| crystal | space group | case | method | remark | result | observed |
|---|---|---|---|---|---|---|
| InPdPtZr | F-43m | - | HSE | - | V/N 17.8 Å3/atom | - |
| TiAg3F7 | R3m | uniaxial strain ∥ [11-20]: -2% | GGA-PBEsol | without LO-TO splitting | highest Γ-point phonon frequency 539 cm-1 | - |
| AlInSe3 | R3c | - | GGA-PBEsol | - | E_f -0.62 eV per atom | - |
| Mn2CoAl3 | P4/mmm | - | r²SCAN | - | softest optical mode frequency at q = 0 (negative if unstable) 152.6 cm-1 | - |
| RuBaAs | P4/nmm | - | mBEEF | - | electronic density of states near the Fermi level (within about 0.2 eV) 0.585 states/eV per atom | - |
| CoMn5 | P-62m | - | r²SCAN | - | V/N 10.3 Å3/atom | - |
| CrB-type MnB | - | - | vdW-DF-cx | - | total magnetic moment per atom 0.84 Bohr magnetons per atom | saturation moment per atom = 0.77 μB (10 K, vibrating-sample magnetometry) |
| BiLu3Sb2O6 | C2/m | - | GGA-PBEsol | - | E_f -2.39 eV per atom | - |